ZrS (P4/nmm), Lu<sub>Zr</sub>, 1 out of 16 by HSE06 -> density of states within about 0.4 eV of the Fermi level 0.479 states/eV per atom
FePt3 (P4/mmm) by r²SCAN+rVV10 -> density of states within about 0.4 eV of the Fermi level 0.687 states/eV per atom, largest spin moment on one atom 3.613 μB [lab value: FePt3 (Pm-3m): ordered moment 3.3 μB (for Fe, neutron diffraction)]